- ScPtNiSn (F-43m, #216): PBEsol (remark: without LO-TO splitting) highest zone-center phonon 228 cm⁻¹
- ZrCuSi (P-6m2, #187): SevenNet-0 (machine-learned potential) elastic constant C44 52.08 GPa, highest zone-centre vibration of the computed cell 336.1 cm⁻¹, Poisson's ratio (Hill average) 0.339, longitudinal speed of sound in a polycrystal 5.383 km/s, transverse speed of sound in a polycrystal 2.657 km/s, elastic Debye temperature 352.5 K
- LiAg2Ge (Fm-3m, #225): PBEsol volume 15.6 Å³ per atom; vs experiment: volume = 15.82 Å³/atom (diffraction)
- BaCdOTe (P6_3mc, #186): PBEsol+D3 (remark: doubtful: it includes the strain energy of another functional's geometry) formation energy -1.53 eV per atom
- pyrite-type silicon diphosphide (Pa-3, #205): rev-vdW-DF2 density of states within about 0.4 eV of the Fermi level 0.123 states/eV per atom
- indium orthotantalate (C2/m, #12), +0.75% uniaxial deformation along [010]: r2SCAN lowest optical phonon at the zone centre (negative if imaginary) 64.90 cm⁻¹, mean electronic relative permittivity 3.922, long-wavelength refractive index (mean over directions) 1.980
- BeZn2S3 (Imm2): PBEsol (remark: without LO-TO splitting) highest zone-center phonon 545 cm⁻¹
- LiBiOSe (P4/nmm, #129), biaxially strained by -0.75% in the (001) plane: r2SCAN lowest optical phonon at the zone centre (negative if imaginary) 36.89 cm⁻¹, mean electronic relative permittivity 7.723, long-wavelength refractive index (mean over directions) 2.779
- IrCo7 (Fm-3m, #225): optB86b-vdW volume 11.2 Å³ per atom
- V3In (Cmmm, #65): HSE06 volume 15.2 Å³ per atom
- In2Sb2TeS3Se2 (Pm): rSCAN hole mass (harmonic mean over directions) 0.601 m_e
- germanium diarsenide (Pa-3, #205): LDA volume 20.0 Å³ per atom